zircon-type HfSiO4(110) slab, 11.6 Å thick film | r2SCAN+rVV10 | ionization energy 8.29 eV
ordered Cd0.25Mg0.25Zn0.5O (Amm2) | DFT-PBEsol (remark: doubtful) | mean electronic relative permittivity 5.096 | long-wavelength refractive index (mean over directions) 2.257
CdBiO2Cl (P21/m) | PBE0@PBE | calculated band gap 4.74 eV
rutile HfO2, neutral interstitial H atom (H(i)), 24-atom supercell, O-rich conditions | MACE-MPA-0 (machine-learned potential) | formation energy 0.15 eV
C11b MoGe2, Mo-site W (W(Mo)), (001)-oriented, in-plane biaxial strain of +1%, 1 of 9 sites doped | DFT-PBEsol | density of states within about 0.4 eV of the Fermi level 0.251 states/eV per atom
ordered Mg0.5Zn0.5Cl2 (P2/m), 2D form, 2 layers thick | PBE+D3(BJ) | mean distance to the nearest neighbour 2.481 Å | height between the outermost atoms 8.635 Å | mean spacing of the layers 5.858 Å
GeSb2Se2Te2 (R3m), 2D form, 2 layers thick | DFT-HSE06 | calculated smallest direct gap 0.343 eV
YInSc2N4 (yttrium indium scandium nitride) (Pmm2) | DFT (LDA) | volume 12.1 Å³ per atom
IrTe2 (iridium telluride) (C2/m), (010) facet, 6.0 Å thick film | DFT-PBE | work function 4.87 eV; vs measured: IrTe2 (P-3m1): work function = 5.3 eV (single crystal, (001) face, 298 K, photoemission secondary-electron edge)
InCuSTe (R3m), Cu-site Pt (Pt(Cu)), 1/7 substitution | DFT-PBEsol | density of states within about 0.4 eV of the Fermi level 0.307 states/eV per atom
SrBaNF(11-20) slab (R3m), 3.8 Å thick film | DFT-PBEsol | ionization energy 2.03 eV
YNbO4 (yttrium niobium oxide) (P2/c), (001) facet, 10.5 Å thick film | DFT-r2SCAN (remark: doubtful: it includes the strain energy of another functional's geometry) | surface energy 1.00 J/m²
Pb5SSe4 (Immm), (010) surface, 6.2 Å film | DFT-PBE | electron affinity 3.16 eV
GeSc2SeTe3 (Imm2), (100) surface, 5.8 Å film | DFT (LDA) (remark: doubtful: it includes the strain energy of another functional's geometry) | surface energy 0.27 J/m²
ordered In0.5Ga0.5S0.5Se0.5 (P-6m2) | rVV10 | bulk modulus 31 GPa
TiP-type ZrAs (P63/mmc) | MACE-MPA-0 (machine-learned potential) | formation energy -1.15 eV per atom
TiGeSi (Fdd2) | DFT-PBEsol | density of states within about 0.2 eV of the Fermi level 0.364 states/eV per atom
Li3AgPCl (R3m) | HSE06@PBE | calculated smallest direct gap 3.045 eV
Al2NP (P3m1), neutral P vacancy defect (v(P)), biaxial ε_∥ = -2%, (0001) plane in the ordered lattice's basis, cell size 36 atoms, μ_i at pure-element values | DFT-PBEsol | formation energy 0.65 eV
NaInO2 (R-3m) | PBE+D3 | calculated widest gap near the Fermi level 2.115 eV | calculated gap between filled and empty levels 2.115 eV; vs measured: band gap = 3.9 eV (powder)
Sc5AlN6 (scandium aluminum nitride) (P2/m), neutral Sc vacancy defect (v(Sc)) (site 2 of 3), cell size N_atoms = 24 | revPBE | largest spin moment on one atom 0.154 μB
wurtzite AlN(10-10) slab (P63mc), 8.1 Å thick film | PET-OMat-S (machine-learned potential) | surface energy 2.14 J/m²
ordered W0.25Mo0.75S2 (Pmm2), neutral Mo vacancy defect (v(Mo)) (site 2 of 3), cell size N_atoms = 24 | PBE+D3(BJ) (remark: doubtful: the moment doesn't fit the electron count, so bands are partly filled on this k-mesh) | net spin moment of the cell 1.813 μB | largest spin moment on one atom 0.237 μB
ordered LiZnAs0.25P0.75 (P-43m) | DFT-PBE | density 3.881 g/cm³ | mean distance to the nearest neighbour 2.506 Å | lattice constant a 5.805 Å | mean distance from P to its 8 nearest neighbours 2.503 Å | mean distance from As to its 8 nearest neighbours 2.546 Å
ordered InP0.6As0.4 (Cm), neutral P vacancy defect (v(P)) (site 2 of 3), cell size N_atoms = 30 | DFT-r2SCAN (remark: doubtful: the moment doesn't fit the electron count, so bands are partly filled on this k-mesh) | net spin moment of the cell 0.657 μB | largest spin moment on one atom 0.062 μB
Ni-Sn-Bi compound Ni3Sn3Bi (Cm) | DFT-PBEsol | volume 18.2 Å³ per atom
MnCoB4 (Pmm2), Ru substituting for Co, 1 in 4 | DFT-r2SCAN (remark: doubtful: it includes the strain energy of another functional's geometry) | substitution energy -0.43 eV
Al2Ti4CN (P-3m1) | DFT-PBEsol | lattice constant a 3.005 Å | lattice constant c 13.56 Å | density 4.251 g/cm³ | mean distance to the nearest neighbour 2.264 Å | shortest distance between two atoms 2.070 Å; vs measured: Ti2AlC0.5N0.5 (alloy, hexagonal, P63/mmc): density = 4.2 g/cm³ (polycrystal, experimental density)
TiRuO4 (titanium ruthenium oxide) (Cmmm) | DFT-PBE (remark: doubtful) | largest spin moment on one atom 0.768 μB
face-centered cubic Au, neutral interstitial Au (Au(i)), cell size N_atoms = 27 | DFT-PBE | largest shift of a host atom 0.417 Å
Sn2Si3C2Ge3 (P1), neutral Si vacancy (site 3 of 3), 30-atom cell, from the pure elements | DFT-PBE | formation energy -0.55 eV
InGa2P3 (indium gallium phosphide) (I-4m2), (100) facet, 7.9 Å thick film | DFT (LDA) | ionization energy 5.40 eV